Task: estimate the DFT (PBEsol) result for CLaN₂O₂Sc in P3m1.
Answer: C33 222.2 GPa, C44 10.48 GPa, ν (Hill average) 0.429, vL (polycrystal) 5.732 km s⁻¹, transverse elastic wave velocity in the polycrystal 2.022 km s⁻¹ and Debye temperature derived from elastic moduli 284.4 K

Measurements on unstrained SnS2 (P-3m1) find a band gap of 2.17 eV.
Task: estimate the r2SCAN+rVV10 result for berndtite (tin disulfide) in P3̄m1 (+1.6% uniaxial strain along [11-20]).
Answer: calculated electronic band gap 1.6 eV

Q: What does DFT (r2SCAN) give for La2Au in Fm-3m?
A: The volumetric mass density is 7.872 g cm⁻³, the mean nearest-neighbor separation is 3.192 Å, the lattice parameter a is 7.372 Å and the ⟨dNN⟩ (La site, 4-fold coordination) is 3.192 Å.

Task: estimate the MS1 result for Cd₄S₅Zn in I4̄m2 (remark: doubtful: it includes the strain energy of another functional's geometry).
Answer: formation energy per atom -0.7 eV/atom

Q: What does RS-DDH give for KSrRhF6 in P312?
A: The calculated electronic band gap is 7.3 eV.

Q: What does rigid-ion Morse (force field) give for Al4GeO8 in C2/m (-2% uniaxial strain along [100])?
A: The E_strain is 1.653 meV per atom and the uniaxial stress (+ tensile, − compressive) is -2.773 GPa.

Task: estimate the DFT (r2SCAN) result for Mg2Cd2Zn2Te5Se in C2.
Answer: avg. distance from Se to its 4 NNs 2.568 Å and avg. distance from Te to its 4 NNs 2.763 Å

Task: estimate the PET-MAD-S 1.6 (machine-learned potential) result for Cu₂MoRh₄W in Cmmm.
Answer: mean atomic volume 14 A^3/atom

Q: What does optB88-vdW give for IrKTe₂ in P3̄m1?
A: The calculated electronic band gap is 0.8 eV.

Measurements on SrTe (Fm-3m) find a smallest direct gap of 3.6 eV (optical spectroscopy).
Q: What does evGW@r2SCAN give for strontium telluride in F4̄3m?
A: The calculated electronic band gap is 4.9 eV.

Q: What does CHGNet 0.3.0 (machine-learned potential) give for AlAu in P3̄m1 (4 + 4 superlattice)?
A: The mean atomic volume is 18 A^3/atom.

Task: estimate the DFT (PBEsol) result for beta-lead fluoride.
Answer: highest Γ-point phonon frequency of the simulation cell 325.7 cm^-1